{"compound": "zinc blende indium(III) phosphide", "space_group": "#216", "method": "PET-OMAD-S+D3(BJ) (machine-learned potential)", "remark": "without LO-TO splitting", "highest optical phonon frequency at Γ [cm⁻¹]": 307, "experiment": "highest zone-centre phonon 305 cm⁻¹ (zinc blende, single crystal, 300 K, Raman scattering)"}
{"compound": "K4InTaCl12", "space_group": "#166", "method": "PET-MAD-S 1.6 (machine-learned potential)", "remark": "without LO-TO splitting", "highest optical phonon frequency at Γ [cm⁻¹]": 373}
{"compound": "B3 zinc(II) oxide", "system": "+5.4% shear strain between [001] and [110]", "method": "PBEsol", "remark": "without LO-TO splitting", "highest optical phonon frequency at Γ [cm⁻¹]": 389, "experiment": "ZnO (P63mc): highest zone-centre phonon 552 cm⁻¹ (the silent B1 mode, at 10 K, by inelastic neutron scattering, on a single crystal)"}
{"compound": "AgNaO", "space_group": "#129", "method": "MACE-MPA-0 (machine-learned potential)", "remark": "without LO-TO splitting", "highest optical phonon frequency at Γ [cm⁻¹]": 361}
{"compound": "SnSi3", "space_group": "P3m1", "method": "PET-OMat-S (machine-learned potential)", "remark": "without LO-TO splitting", "highest optical phonon frequency at Γ [cm⁻¹]": 444}
{"compound": "ordered InP0.25As0.75", "space_group": "#121", "method": "PBE", "remark": "without LO-TO splitting", "highest optical phonon frequency at Γ [cm⁻¹]": 287}
{"compound": "CdMnSSe", "space_group": "#160", "method": "MACE-MPA-0 (machine-learned potential)", "remark": "not the ground state; without LO-TO splitting", "highest optical phonon frequency at Γ [cm⁻¹]": 203}
{"compound": "Ga2PAs", "space_group": "P3m1", "method": "PBEsol", "remark": "without LO-TO splitting", "highest optical phonon frequency at Γ [cm⁻¹]": 350}
{"compound": "PtCoSi4", "space_group": "#166", "method": "PET-OMat-S (machine-learned potential)", "remark": "without LO-TO splitting", "highest optical phonon frequency at Γ [cm⁻¹]": 377}
{"compound": "Na2Li2SSe", "space_group": "R3m", "method": "SevenNet-0 (machine-learned potential)", "remark": "without LO-TO splitting", "highest optical phonon frequency at Γ [cm⁻¹]": 275}
{"compound": "SrAl4", "space_group": "#139", "system": "-3% uniaxial strain along [001]", "method": "PET-MAD-S 1.6 (machine-learned potential)", "remark": "without LO-TO splitting", "highest optical phonon frequency at Γ [cm⁻¹]": 379}
{"compound": "Al2CoCu", "space_group": "P4/mmm", "system": "+2.4% uniaxial strain along [110]", "method": "MACE-MPA-0 (machine-learned potential)", "remark": "without LO-TO splitting", "highest optical phonon frequency at Γ [cm⁻¹]": 348}
{"compound": "3C-silicon carbide", "space_group": "#216", "system": "+2% uniaxial strain along [001], other dimensions held", "method": "PBEsol", "remark": "without LO-TO splitting", "highest optical phonon frequency at Γ [cm⁻¹]": 788, "experiment": "unstrained SiC (3C (zinc blende), F-43m): highest zone-centre phonon 797.5 cm⁻¹ (292 K, FTIR reflectance)"}
{"compound": "ordered ZnSe0.5Te0.5", "space_group": "#160", "method": "PBEsol", "remark": "without LO-TO splitting", "highest optical phonon frequency at Γ [cm⁻¹]": 212}
{"compound": "GeSi3", "space_group": "P2/m", "system": "+0.8% biaxial strain in the (001) plane", "method": "PET-MAD-S 1.6 (machine-learned potential)", "remark": "without LO-TO splitting", "highest optical phonon frequency at Γ [cm⁻¹]": 489, "experiment": "Si0.75Ge0.25 (diamond-type random alloy, Fd-3m): highest zone-centre phonon 502 cm⁻¹ (film, 300 K, Raman scattering)"}
{"compound": "ordered AlP0.75As0.25", "space_group": "#38", "method": "PBE", "remark": "without LO-TO splitting", "highest optical phonon frequency at Γ [cm⁻¹]": 417}
{"compound": "Ga5SbP2As4", "space_group": "#146", "method": "MACE-MPA-0 (machine-learned potential)", "remark": "without LO-TO splitting", "highest optical phonon frequency at Γ [cm⁻¹]": 320}
{"compound": "ordered W0.5Mo0.5S3", "space_group": "#99", "method": "PET-OMAD-S (machine-learned potential)", "remark": "without LO-TO splitting", "highest optical phonon frequency at Γ [cm⁻¹]": 529}
{"compound": "WC-type niobium mononitride", "system": "+2% uniaxial strain along [1-100]", "method": "PET-MAD-S 1.6 (machine-learned potential)", "remark": "without LO-TO splitting", "highest optical phonon frequency at Γ [cm⁻¹]": 517}
{"compound": "anti-CdCl2-type Cs2O", "space_group": "R-3m", "system": "-1.5% biaxial strain in the (0001) plane", "method": "r2SCAN", "remark": "without LO-TO splitting", "highest optical phonon frequency at Γ [cm⁻¹]": 292}
{"compound": "Ag2Hg", "space_group": "#191", "method": "MACE-MPA-0 (machine-learned potential)", "remark": "without LO-TO splitting", "highest optical phonon frequency at Γ [cm⁻¹]": 133}
{"compound": "Fe2GaSi", "space_group": "#187", "method": "MACE-MPA-0 (machine-learned potential)", "remark": "without LO-TO splitting", "highest optical phonon frequency at Γ [cm⁻¹]": 364}
{"compound": "hexagonal diamond Si", "space_group": "P63/mmc", "system": "+0.5% uniaxial strain along [1-100]", "method": "modified Tersoff (force field)", "remark": "without LO-TO splitting", "highest optical phonon frequency at Γ [cm⁻¹]": 620, "experiment": "unstrained Si (4-layer polytype, P63/mmc): highest zone-centre phonon 516 cm⁻¹ (powder, Raman at room temperature)"}
{"compound": "ordered Cd0.5Hg0.5Te", "space_group": "#156", "system": "+2% biaxial strain in the (0001) plane", "method": "PBEsol", "remark": "without LO-TO splitting", "highest optical phonon frequency at Γ [cm⁻¹]": 140}
{"compound": "Ga4Al2P3As3", "space_group": "#8", "method": "PET-OMat-S (machine-learned potential)", "remark": "without LO-TO splitting", "highest optical phonon frequency at Γ [cm⁻¹]": 412}
{"compound": "TiV2WN4", "space_group": "#25", "method": "PET-OMat-S (machine-learned potential)", "remark": "without LO-TO splitting", "highest optical phonon frequency at Γ [cm⁻¹]": 700}
{"compound": "GaS", "system": "sheet, +4.8% biaxial strain in its plane", "method": "PBEsol+D3(BJ)", "remark": "without LO-TO splitting", "highest optical phonon frequency at Γ [cm⁻¹]": 337}
{"compound": "Li2NiHfS4", "space_group": "#10", "method": "PET-OMat-S (machine-learned potential)", "remark": "without LO-TO splitting", "highest optical phonon frequency at Γ [cm⁻¹]": 396}
{"compound": "cubic perovskite STO", "system": "+2% biaxial strain in the (001) plane", "method": "PBE", "remark": "without LO-TO splitting", "highest optical phonon frequency at Γ [cm⁻¹]": 507, "experiment": "unstrained SrTiO3 (cubic perovskite, Pm-3m): highest zone-centre phonon 546 cm⁻¹ (earlier experimental reports)"}
{"compound": "KBa4P3O", "space_group": "#140", "method": "PBE", "remark": "without LO-TO splitting", "highest optical phonon frequency at Γ [cm⁻¹]": 375}
{"compound": "chalcopyrite silver aluminium selenide", "system": "-1.5% biaxial strain in the (110) plane", "method": "PET-MAD-S 1.6 (machine-learned potential)", "remark": "without LO-TO splitting", "highest optical phonon frequency at Γ [cm⁻¹]": 364}
{"compound": "InGaAlP3", "space_group": "#156", "system": "+3% biaxial strain in the (0001) plane, other dimensions held", "method": "PBEsol", "remark": "without LO-TO splitting", "highest optical phonon frequency at Γ [cm⁻¹]": 411}